{"compound": "Na2Cu8Se5", "space_group": "P3m1, #156", "method": "HSE06", "computed bandgap [eV]": 0.0}
{"compound": "Li6Ga2Pb", "space_group": "P-3m1, #164", "system": "spin-restricted", "method": "r2SCAN", "computed bandgap [eV]": 0.0}
{"compound": "RbFe2Cl2F5", "space_group": "I4/mmm, #139", "method": "HSE06", "computed bandgap [eV]": 3.4}
{"compound": "Pb2ScSbO6", "space_group": "R3, #146", "method": "HSE06", "computed bandgap [eV]": 4.1}
{"compound": "LaPa2Zn9", "space_group": "R-3m", "method": "r2SCAN", "computed bandgap [eV]": 0.0}
{"compound": "GdPt2Si", "space_group": "Pnma", "method": "r2SCAN", "computed bandgap [eV]": 0.0}
{"compound": "PbHfO3", "space_group": "Pnma, #62", "experiment": "PbHfO3 (perovskite, Pbam): band gap = 3.4 eV (optical measurement)", "method": "HSE06", "computed bandgap [eV]": 3.1}
{"compound": "TaI2Cl3", "space_group": "Pmmn, #59", "method": "r²SCAN+D4", "computed bandgap [eV]": 2.3}
{"compound": "K3V7O16", "space_group": "Cm", "method": "r²SCAN+U", "computed bandgap [eV]": 0.5}
{"compound": "Sr3MnAsF5", "space_group": "P4/nmm", "method": "r²SCAN+U", "computed bandgap [eV]": 1.5}
{"compound": "Rb2MnBr6", "space_group": "Fm-3m", "method": "r²SCAN+U", "computed bandgap [eV]": 0.5}
{"compound": "LuAlO3", "space_group": "Imma, #74", "method": "HSE06", "computed bandgap [eV]": 6.3}
{"compound": "LuGaAl", "space_group": "P-6m2", "method": "r2SCAN", "computed bandgap [eV]": 0.0}
{"compound": "Y4Rh7Ge6", "space_group": "Im-3m, #229", "method": "r2SCAN", "computed bandgap [eV]": 0.0}
{"compound": "Hg5As2", "space_group": "I2_13, #199", "method": "HSE06+D3", "computed bandgap [eV]": 0.7}
{"compound": "Cu4PtO5", "space_group": "P2/m, #10", "method": "r2SCAN", "computed bandgap [eV]": 0.2}
{"compound": "Hf2N2Te", "space_group": "P-3m1, #164", "method": "HSE06", "computed bandgap [eV]": 0.0}
{"compound": "MnGeTe3", "space_group": "C2/m, #12", "method": "r2SCAN", "computed bandgap [eV]": 0.0}
{"compound": "elpasolite Rb2KGaF6", "space_group": "Fm-3m", "method": "HSE06", "computed bandgap [eV]": 8.4}
{"compound": "NaPF6", "space_group": "P-31c, #163", "method": "HSE06", "computed bandgap [eV]": 10.0}
{"compound": "LaAlCO", "space_group": "P4/nmm, #129", "method": "DD-r²SCANH with spin-orbit coupling", "computed bandgap [eV]": 2.2}
{"compound": "orthorhombic BaF2", "experiment": "BaF2 (phase not stated): band gap = 10.75 eV (4.2 K, direct, from n = 1, 2 exciton series extrapolation, exciton series in ε2)", "method": "PBE", "computed bandgap [eV]": 7.0}
{"compound": "Sc3CNF2", "space_group": "P2_1/m, #11", "method": "HSE06", "computed bandgap [eV]": 1.2}
{"compound": "ScAl2P3", "space_group": "Cmc2_1, #36", "method": "r²SCANh", "computed bandgap [eV]": 2.4}
{"compound": "YOF", "space_group": "R-3m, #166", "system": "spin-restricted", "method": "HSE06+D3", "computed bandgap [eV]": 6.7}
{"compound": "PdBi", "space_group": "I4_1/a, #88", "experiment": "PdBi (orthorhombic, Cmc21): band gap = 0 eV (a metal, no gap)", "method": "r2SCAN", "computed bandgap [eV]": 0.0}
{"compound": "cubic perovskite CsPbBr3", "method": "HSEsol", "computed bandgap [eV]": 2.0}
{"compound": "fluorite-type SrCl2", "space_group": "Fm-3m", "experiment": "band gap = 7.5 eV", "method": "HSE06", "computed bandgap [eV]": 6.7}
{"compound": "Ra2LaPaO6", "space_group": "C2/m, #12", "method": "HSE06", "computed bandgap [eV]": 5.2}
{"compound": "orthorhombic perovskite EuRhO3", "method": "PBE", "computed bandgap [eV]": 0.0}
{"compound": "BaCu2Se2", "space_group": "I4/mmm, #139", "experiment": "BaCu2Se2 (Pnma): band gap = 1.63 eV (diffuse reflectance)", "method": "optB86b-vdW", "computed bandgap [eV]": 0.5}
{"compound": "ThGeTe4", "space_group": "Cmc2_1, #36", "method": "HSE06", "computed bandgap [eV]": 1.2}